How well do first-principles methods describe tetragonal ZnV2O4?

### Lattice constant c
| source | value | notes |
|---|---|---|
| DFT-PBEsol | 8.382 Å | calculated |
| DFT-PBE | 8.535 Å | calculated |
| expt. | 8.374 Å | 1.8 K, neutron powder diffraction |

### Lattice constant a
| source | value | notes |
|---|---|---|
| DFT-PBE | 5.913 Å | calculated |
| DFT-PBEsol | 5.84 Å | calculated |
| expt. | 5.953 Å | 1.8 K, neutron powder diffraction |